PBE+D3(BJ) gives MgSiSb2 (space group Pna21) an atomic volume of 30.3 Å^3/atom. DFT-PBEsol predicts that the (11-20) surface of BeGeAs2 (space group R3m) (7.6 Å film) has a nearest-neighbor distance averaged over all atoms of 2.271 Å, an extent of the slab's atomic coordinates along the surface normal of 6.251 Å and a shortest interatomic distance d$_{min}$ of 2.177 Å. DFT-PBEsol predicts that the (100) surface of Ni2Ag3 (space group C2/m) (3.8 Å film) has a net spin moment of 0.19 μB per atom. rVV10 predicts that BiSbSe$_2$Te (space group R$\bar{3}$m) has a calculated band-gap energy of 0.26 eV. As measured, BiSbSe2Te (alloy, R-3m) has a band gap of 0.26 eV (5 K, onset of infrared transmittance). PET-OMat-S (machine-learned potential) predicts that the (110) surface of Cr3MnGaAl (space group P4mm) (4.1 Å film) has a surface energy γ of 1.92 J/m^2. MACE-MPA-0 (machine-learned potential) gives a tetrapalladium sulfide(100) slab (space group P$\bar{4}$2$_1$c) (10.1 Å thick layer) a surface energy γ of 1.27 J/m^2. DFT-r2SCAN predicts that the point defect Bi$_{Si}$ (site 4 of 4) in Ti$_3$IrSi$_4$ (space group Pm) (dopant: Bi, 6.25%) has an average DOS within approximately ±0.4 eV of the Fermi level of 0.529 states/eV per atom. DFT-r2SCAN predicts that a Ga$_2$AlAsSb$_2$(11$\bar{2}$0) slab (space group P3m1) (6.4 Å thick layer) has an electron affinity of 4.70 eV. DFT-PBE gives a neutral N-on-C antisite in HfZr2CN2 (space group P-3m1) (24-atom cell, from the pure elements) (remark: doubtful: it includes the strain energy of another functional's geometry) an energy of formation of -1.61 eV. optB88-vdW gives Na3AgIn2 (space group Fd-3m) (remark: doubtful: it includes the strain energy of another functional's geometry) a formation energy per atom of -0.15 eV/atom. SevenNet-0 (machine-learned potential) predicts that a Co$_2$AsSb(010) slab (space group Cm) (16.4 Å thick layer) has a surface energy γ of 0.90 J/m^2. DFT-PBEsol gives the point defect Si$_{In}$ (site 2 of 3) in GaIn$_3$O$_6$ (space group R3) (sublattice concentration 1/12) a substitution energy E$_{sub}$ of -1.85 eV. DFT-PBE predicts that a LiMg$_2$Ag(110) slab (space group Fm$\bar{3}$m) (11.8 Å thick layer) has a nearest-neighbor distance averaged over all atoms of 2.852 Å, an extent of the slab's atomic coordinates along the surface normal of 9.725 Å and a shortest interatomic distance d$_{min}$ of 2.791 Å. DFT-PBE predicts that Sn2Si3Ge4C (space group P3m1) has a formation energy per atom of 0.38 eV/atom. HSEsol predicts that a 2H-copper gallium oxide(11$\bar{2}$0) slab (7.4 Å thick layer) has an electron affinity of 3.60 eV. PET-OMat-S (machine-learned potential) gives Sn$_2$Si$_3$Ge$_5$ (space group Cm) an isotropic shear modulus μ (Hill approximation) of 38.88 GPa, a polycrystalline Young's modulus (Hill) of 95.39 GPa, a Hill-averaged Poisson ratio of 0.227, an empirical-model Hv of 5.871 GPa, a speed of sound (longitudinal, polycrystalline) of 4.901 km s⁻¹ and an aggregate shear-wave velocity V$_S$ of 2.914 km s⁻¹. DFT-PBEsol gives Cu substituting for Mg in MgSnAs2 (space group R3m) (1 in 7) an average DOS within approximately ±0.4 eV of the Fermi level of 0.209 states/eV per atom. DFT-r2SCAN predicts that the point defect Ta$_{Mo}$ in sodium molybdate (space group Fd$\bar{3}$m) (sublattice concentration 1/8) has a lattice parameter a of 9.086 Å, an average distance from the dopant site to its 4 nearest neighbors of 1.857 Å and a ΔV$_{atom}$/V$_{atom}$ of 0.640 %. vdW-DF-C09 gives the point defect Si$_{In}$ (site 2 of 2) in ε-indium monoselenide (sublattice concentration 1/16) (remark: doubtful: it includes the strain energy of another functional's geometry) a substitution energy E$_{sub}$ of 1.56 eV. r²SCAN+D3(BJ) predicts that a two-dimensional (2D) nanosheet of CdTeMoO$_6$ (space group P$\bar{4}$2$_1$m) (N = 2 layers) has a cleavage energy E$_{cl}$ of 0.57 J/m^2. HSE06@PBE gives a silicon(001) slab (space group C2/m) (7.9 Å film with H-terminated surfaces) a calculated band-gap energy of 1.72 eV. In experiments on bulk Si (crystalline, Fd-3m), the band gap is 1.1 eV. DFT (LDA) gives a Hf$_4$CN$_2$(100) slab (space group I4/mmm) (6.7 Å thick layer) a surface energy γ of 1.98 J/m^2. HSE06@PBE gives a Zn$_3$SSe$_2$(11$\bar{2}$0) slab (space group P3m1) (4.0 Å thick layer) an electron affinity of 3.13 eV. DFT-PBE predicts that the point defect Cd$_{Mg}$ (site 6 of 7) in Mg$_{10}$InAs (space group Amm2) (dopant: Cd, 10%) has an average DOS within approximately ±0.4 eV of the Fermi level of 0.398 states/eV per atom. RPBE predicts that a Ga$_2$NAs(11$\bar{2}$0) slab (space group P3m1) (3.6 Å thick layer) has an electron affinity of 3.11 eV. DFT-PBE gives a Rh2O3(II)-type indium(III) oxide(100) slab (12.0 Å thick layer) (remark: doubtful: it includes the strain energy of another functional's geometry) a surface energy γ of 1.03 J/m^2. HSE06@PBE gives the neutral point defect V$_{Se}$ (site 1 of 4) in Hg$_2$Al$_3$InSe$_8$ (space group C2) (simulation box of 28 atoms) a calculated widest gap in the density of states around E$_F$ of 2.208 eV and a calculated energy separation between the highest filled and lowest empty states of 2.208 eV. DFT-PBE gives a neutral Ni interstitial in Ni23B6 (space group Fm-3m) (29-atom cell, B-rich) an energy of formation of 1.41 eV. DFT-r2SCAN predicts that Ti$_2$CN (space group P$\bar{3}$m1) has an average DOS within approximately ±0.4 eV of the Fermi level of 0.367 states/eV per atom. DFT-r2SCAN predicts that the neutral point defect C$_{i}$ in SnSi$_2$C$_3$ (space group I$\bar{4}$m2) (simulation box of 30 atoms) has a net μ$_{spin}$ per cell of 1.926 μ_B and a highest spin magnetic moment among all atomic sites of 0.310 μ_B. AM05 predicts that a neutral Ru-on-Cu antisite (next to 2 Cu and 6 Ru) in Ru3Cu3Al2 (space group R-3m) (32-atom cell, from the pure elements) (remark: doubtful: it includes the strain energy of another functional's geometry) has an energy of formation of 0.65 eV. BLYP gives a K$_2$HgO$_2$(110) slab (space group I4/mmm) (8.3 Å thick layer) a calculated band-gap energy of 1.84 eV.